Simulation summary

PBEsol predicts that tetragonal InLiS (space group P4/mmm, No. 123) has an atomic volume of 21.1 Å3/atom.
When AlSb (F-43m) is measured, the volume is 28.86 Å³/atom (diffraction). PET-MAD-S 1.6 (machine-learned potential) gives monoclinic AlSb (aluminum antimonide) (space group Cm, No. 8) (relaxed from the Cm phase) an atomic volume of 23.4 Å3/atom.
MACE-MPA-0 (machine-learned potential) predicts that monoclinic Ag$_{2}$PdSn (space group Pm, No. 6) (-1% axial strain in the [001] direction) has an atomic volume of 18.3 Å3/atom.
PBEsol gives triclinic ZnGa$_{2}$S$_{4}$ (zinc thiogallate) (space group P1, No. 1) an atomic volume of 20.6 Å3/atom.